Calculated properties

W3MoSi8 in C2/m
functional: DFT-PBEsol
a-axis lattice constant: 9.036 angstrom
b-axis lattice constant: 9.055 angstrom
unit-cell parameter c: 4.518 angstrom
crystallographic density D<sub>x</sub>: 9.035 g/cc
mean NN distance: 2.593 angstrom
lattice parameter β (conventional cell): 119.9 °

TiCo in P-6m2, no. 187
functional: DFT (LDA)
remark: doubtful: it includes the strain energy of another functional's geometry
E<sub>f</sub>: -0.06 eV/atom
observed: TiCo (Pm-3m): formation enthalpy -82.6 kJ/mol (298 K, direct synthesis calorimetry)

ordered Ge<sub>0.5</sub>Si<sub>0.5</sub>ZrO<sub>4</sub> in I-4, no. 82
functional: DFT-PBEsol
calculated energy band gap: 4.08 eV

LiHgB<sub>2</sub>C<sub>2</sub> in P-3m1, no. 164, at 8 GPa
functional: PBE+D3(BJ)
DOS near E<sub>F</sub> (about ±0.2 eV): 0.239 states/eV per atom

BeHfSi in P6<sub>3</sub>/mmc, no. 194
functional: DFT-PBEsol
average volume per atom: 13.8 Å3/atom

PbLi2Sn in Fm-3m, +1.5% shear strain between [110] and [001]
functional: MACE-MPA-0 (machine-learned potential)
remark: without LO-TO splitting
highest phonon wavenumber at q = 0 (without LO–TO splitting): 256 cm-1

ordered In<sub>0.5</sub>Al<sub>1.5</sub>O<sub>3</sub> in R3, no. 146
functional: DFT (r2SCAN)
calculated energy band gap: 4.43 eV

wurtzite cadmium(II) telluride in P6<sub>3</sub>mc, no. 186
functional: r²SCAN0
calculated energy band gap: 2.43 eV
observed: CdTe (P63mc): band gap 1.47 eV (film, UV-Vis absorption)